Within Buckingham (force field), TiO2(B) (C2/m) (+2.4% biaxial strain in the (001) plane) is found to have a cell volume per atom of 12 Å³ per atom. Measurements on unstrained TiO2 (P42/mnm) find a volume of 10.41 Å³/atom (diffraction). PbTe4Zn3 (P63mc) was studied in GGA-PBEsol, where its formation energy equals -0.3 eV atom⁻¹. Within PBE+D3(BJ), Bi2ITe (R-3m) ((0001) in-plane biaxial strain of -2.4%) is found to have an elastic strain energy of 6.402 meV atom⁻¹ and an average of the two in-plane principal stresses (tension taken as positive) of -1.212 GPa. Within LDA, AlAsGaSb (R3m) is found to have a formation energy of -0.2 eV atom⁻¹.